Calculated properties

PBE run on ilmenite-type ZnSiO3, -0.75% axial strain in the [1-100] direction finished: V/N = 9.3 Å³/atom; vs expt.: unstrained ZnSiO3 (C2/c): volume 11.05 Å³/atom (diffraction)
PBE run on Zn4S3Se (R-3m), under 1.5 GPa finished: V/N = 17.0 Å³/atom
PBEsol run on CaZn2Sb2 (P-3m1), at 0.5 GPa finished: V/N = 24.6 Å³/atom; vs expt.: CaZn2Sb2 (P-3m1) at ambient pressure: volume 25.50 Å³/atom (diffraction)
PBE+D3(BJ) run on SnSSe (P-3m1), -1.6% biaxial strain parallel to (0001) finished: V/N = 23.6 Å³/atom